Calculated properties

| Formula | Space group | Method | Cell volume per atom [Å^3/atom] | expt. |
|---|---|---|---|---|
| α-vanadia | Pmmn, #59 | MACE-MPA-0+D3(BJ) (machine-learned potential) | 13 | volume 12.80 Å³/atom (292 K, diffraction) |
| Zr2AuC | P6_3/mmc, #194 | TM | 17 | - |